formula	symmetry	system	expt.	functional	remark	result
Pt$_6$IrMn	I4/mmm	+2.4% (001) biaxial strain, out-of-plane dimension fixed	-	r2SCAN meta-GGA	-	density of states within about 0.4 eV of the Fermi level 1.039 states/eV per atom; largest spin moment on one atom 4.340 μB; mean in-plane stress, positive in tension 11.86 GPa
Ni$_2$CoAu$_5$	I4/mmm	-	-	SOGGA	-	formation energy 0.17 eV per atom
V4Ni	Fmmm	at 12 GPa	-	r2SCAN meta-GGA	-	volume 11.9 Å³ per atom
Rh$_4$Mo	I4/mmm	-	-	vdW-DF-cx	doubtful	density of states within about 0.2 eV of the Fermi level 1.134 states/eV per atom
C$_{14}$H$_{12}$N$_2$O$_4$	P-1	-0.8% (001) biaxial strain	unstrained C14H12N2O4 (P-1): volume 9.58 Å³/atom (150 K, diffraction)	PET-OMAD-S+D3(BJ) (machine-learned potential)	-	volume 8.9 Å³ per atom
PtNi6Cu	P4/mmm	-	-	HSE12	-	density of states within about 0.2 eV of the Fermi level 0.269 states/eV per atom; spin polarisation near the Fermi level -38.00 %; largest spin moment on one atom 1.307 μB
V$_3$Mn$_5$	Cmmm	-	-	DFT (PBEsol)	doubtful	density of states within about 0.2 eV of the Fermi level 0.929 states/eV per atom
Au$_3$Pt$_3$Mn$_2$	Pmmm	-	-	HSE06 hybrid DFT	-	lowest optical phonon at the zone centre (negative if imaginary) 69.97 cm⁻¹
In$_4$AgNi$_7$	Imm2	-	-	DFT (PBEsol)	-	formation energy 0.00 eV per atom
GaPd$_2$Zr	Fm-3m	-	a = 6.375 Å (polycrystal, powder XRD)	DFT (PBEsol)	-	lattice constant a 6.368 Å; density 9.615 g/cm³; mean distance to the nearest neighbour 2.757 Å
Al$_2$InAg$_3$Se$_6$	I2$_1$2$_1$2$_1$	-	-	DFT (PBEsol)	-	hole mass (harmonic mean over directions) 0.238 m_e; energy relative to the I-4 order 0.488 meV/atom
MgCdSe$_2$	P3m1	under +3.6% shear between [11-20] and [1-100]	-	DFT (PBEsol)	-	energy relative to the unstrained cell 1.552 meV/atom; shear stress 0.506 GPa
W$_2$TiO$_8$	P-3m1	using the ZrW$_2$O$_8$ cell parameters	-	N12	-	hole mass (harmonic mean over directions) 4.439 m_e
BiTi	P6$_3$/mmc	P63/mmc before relaxation	-	r2SCAN meta-GGA	-	volume 23.6 Å³ per atom
epsilon-Fe2N-type W$_2$C	-	-1% (11-20) biaxial strain	-	r2SCAN meta-GGA	-	reflectance at 589 nm 51.25 %; refractive index at 589 nm 3.376; extinction coefficient at 589 nm 2.924; refractive index at 193 nm 2.195; extinction coefficient at 193 nm 2.241
VSi	P2$_1$3	-	-	HSE06 hybrid DFT	-	Poisson's ratio (Hill average) 0.353; longitudinal speed of sound in a polycrystal 7.536 km/s; transverse speed of sound in a polycrystal 3.596 km/s; elastic Debye temperature 513.7 K